Calculated properties

DFT-PBEsol predicts that titanium orthosilicate (TiSiO4) (space group Cmmm) has a compression modulus of 257 GPa. MACE-MPA-0+D3(BJ) (machine-learned potential) predicts that HfZr2SnO8 (space group C222) has a compression modulus of 159 GPa. r²SCAN+D4 predicts that ordered Mg0.5Hg0.5O (space group P3m1) (remark: doubtful: the result may have an error that comes from the set-up or the analysis) has a compression modulus of 192 GPa. PET-OMat-S (machine-learned potential) predicts that ordered GaTe0.25Se0.25S0.5 (space group Pm) has a compression modulus of 31 GPa. PET-OMat-S (machine-learned potential) predicts that Rb2PbCuBr6 (space group Fm-3m) has a compression modulus of 25 GPa. Tersoff (force field) predicts that ordered Ge0.7Si0.3 (space group R3m) has a compression modulus of 82 GPa. rigid-ion Morse (force field) gives Mg4ZrGeO8 (space group C2/m) a compression modulus of 151 GPa. DFT-PBE gives Li2ZnAl (space group Fm-3m) a compression modulus of 39 GPa. MACE-MPA-0+D3(BJ) (machine-learned potential) predicts that ordered LuGa0.5In0.5O3 (space group P-6m2) has a compression modulus of 163 GPa. As measured, SnTe (Fm-3m) has a bulk modulus of 45.7 GPa (cubic, single crystal, 80 K, from single-crystal elastic constants). DFT (LDA) gives cubic tin(II) telluride a compression modulus of 51 GPa. MACE-MPA-0 (machine-learned potential) predicts that KSrNbTaO6 (space group F-43m) has a compression modulus of 168 GPa. MACE-MPA-0 (machine-learned potential) gives CuIr (space group P-3m1) a compression modulus of 231 GPa. Experiment gives Sb (R-3m) a bulk modulus of 42 GPa (298 K). vdW-DF predicts that antimony (Sb) (space group Im-3m) has a compression modulus of 46 GPa. Measurements on PbGeO3 (Pm-3m) find a bulk modulus of 196 GPa (powder, Birch-Murnaghan fit to diamond-anvil-cell P-V data). DFT (r2SCAN) predicts that cubic perovskite lead metagermanate has a compression modulus of 207 GPa. EAM (force field) gives Fe3Co4Pt5 (space group Pmmm) a compression modulus of 207 GPa. DFT-PBE predicts that NbPbS2 (space group P63/mmc) has a compression modulus of 71 GPa.